First-principles data

formula  space group  theory  remark  result  expt.
monoclinic SrF$_3$  #11  r²SCAN  -  gap slope with pressure -12.3 meV/GPa; calculated gap slope with log volume 0.80 eV; calculated least direct gap slope with log volume 0.35 eV; log moment slope with log volume 0.32; hydrostatic bulk modulus 64.7 GPa  -
trigonal Mg$_3$PdAg$_2$  #164  r²SCAN  -  width of hyperbolic range 0.00 eV; mean interband ε2 from 800 to 2500 nm 13  -
In2SiSeS2  P-1  r2SCAN+rVV10  -  electron mass (at 18° from [10−1]) 0.28 m_e; electron mass (at 9° from the normal to the ac plane) 0.63 m_e; electron mass (at 10° from [101]) 0.77 m_e  -
Cs2MnO4  Pnma  HSE06  -  calculated band gap 1.97 eV  -
orthorhombic C$_5$H$_5$AuClOP  #43  r2SCAN+rVV10  -  volume 12.3 Å³/atom  volume 12.69 Å³/atom (103 K, diffraction)
hexagonal CaHg$_3$  #194  r²SCAN  -  resistivity times mean free path along worst axis 14.1 ×10⁻¹⁶ Ω m²  -
triclinic RhRuTe$_6$  #2  r2SCAN+rVV10  -  interband ε2 (0.5 eV) 22; interband ε2 (0.75 eV) 25; interband ε2 (1 eV) 25; interband ε2 (1.25 eV) 22; interband ε2 (1.5 eV) 24; interband ε2 (2 eV) 24  -
La5NiSn2  Pbam  r²SCAN  -  states at Fermi level with spin-orbit coupling 0.68 per eV per atom  -
monoclinic MnSnS$_4$  #10  r2SCAN+rVV10  -  energy above hull 46 meV/atom; cohesive energy 3.82 eV/atom; density 4.04 g/cm³; formation energy with spin-orbit coupling -0.612 eV/atom  -
Heusler AgAuZn$_2$  -  r²SCAN  metallic, and in good metals electrons carry most of the heat  electronic thermal conductivity by Wiedemann Franz at 300 K 110 W/(m K); bulk over shear modulus 4.66; longitudinal sound speed 3.70 km/s; transverse sound speed 1.51 km/s; mean sound speed 1.71 km/s; Debye temperature 204 K; minimum lattice thermal conductivity 0.60 W/(m K)  -
tetragonal Ca$_2$NiAl$_4$Ge$_2$  #139  r²SCAN  -  interband ε2 (3 eV) 22; interband ε2 (5 eV) 8.2  -
Co2GeF8  P-1  r2SCAN+U  -  mean Bader basin volume (Co) 9.5 Å³; mean Bader basin volume (Ge) 5.4 Å³; mean Bader basin volume (F) 12.8 Å³  -